Simulation summary

chloropyromorphite (ClO12P3Pb5)
functional: r2SCANh
formation energy: -2.05 eV per atom

gamma-BrCu (space group #216)
functional: HSEsol
formation energy: -0.49 eV per atom
expt.: formation enthalpy -25.3 kcal/mol, or -0.549 eV/atom (298 K)

auricupride (AuCu3)
functional: DFT-PBE
formation energy: -0.04 eV per atom
expt.: formation enthalpy -29 kJ/mol (320 K)

β-NbPt3
functional: r2SCAN+D4
formation energy: -0.73 eV per atom

RbBO2 (space group R-3c)
functional: revPBE+D3
formation energy: -2.25 eV per atom
expt.: formation enthalpy -2.526 eV/atom (298 K)

B2H4O4 (space group #14)
functional: DFT-PBE
remark: it relaxed far from the starting structure
formation energy: -1.37 eV per atom
expt.: B2H4O4 (phase not stated): formation enthalpy -1410 kJ/mol (single crystal, 298.15 K, solution reaction calorimetry)

CuIn3K2Se6 (space group #15)
functional: r2SCAN+D3
formation energy: -0.92 eV per atom

Cu3LiS4Ti (space group #215)
functional: RPBE
formation energy: -0.81 eV per atom

orthorhombic B3Ni4
functional: vdW-DF2
formation energy: -0.09 eV per atom
expt.: formation enthalpy -179.1 kJ/mol (orthorhombic, 298 K)

hexagonal InGaO3 (space group P63/mmc)
functional: PBE+D3
formation energy: -1.77 eV per atom

γ′-Ni3Al (space group Pm-3m)
functional: DFT-PBE
formation energy: -0.43 eV per atom
expt.: formation enthalpy -153 kJ/mol (298 K, Knudsen effusion mass spectrometry)

BaMnF4 (space group Cmc21)
functional: DFT-r2SCAN
formation energy: -3.54 eV per atom

Hf5Sn3 (space group #193)
functional: rev-vdW-DF2
formation energy: -0.40 eV per atom

Au2Zr (space group #139)
functional: revTPSS
formation energy: -0.60 eV per atom

GaZr2 (space group #140)
functional: BLYP
formation energy: -0.39 eV per atom
expt.: formation enthalpy -160 kJ/mol (give or take 0.022, by direct synthesis calorimetry)

cotunnite-type H2Sr
functional: HSEsol
formation energy: -0.65 eV per atom
expt.: formation enthalpy -180.3 kJ/mol (298 K, standard enthalpy quoted from the National Bureau of Standards tables)

InLa4S9Sb (space group #92)
functional: revPBE
formation energy: -1.56 eV per atom

Bi2Ca (space group #63)
functional: r2SCAN+rVV10
formation energy: -0.64 eV per atom

half-Heusler HfCoSb (space group F-43m)
functional: r2SCAN0
formation energy: -0.56 eV per atom

CsCl-type AlNi
functional: DFT (LDA)
formation energy: -0.70 eV per atom
expt.: formation enthalpy -120 kJ/mol (B2)

rhombohedral Sb2Te3 (space group #166)
functional: r2SCAN+rVV10
formation energy: -0.13 eV per atom
expt.: formation enthalpy -57 kJ/mol (trigonal)

Cu2SnS3 (space group Cc)
functional: PBE0
formation energy: -0.45 eV per atom
expt.: formation enthalpy -263.8 kJ/mol (powder, measured enthalpy of 2CuS + SnS reaction)

B2 HfRu
functional: PBE0
formation energy: -1.05 eV per atom
expt.: formation enthalpy -0.9514 eV/atom (calorimetry)

IIn (space group #63)
functional: revTPSS
formation energy: -0.42 eV per atom
expt.: formation enthalpy -27.8 kcal/mol (298 K)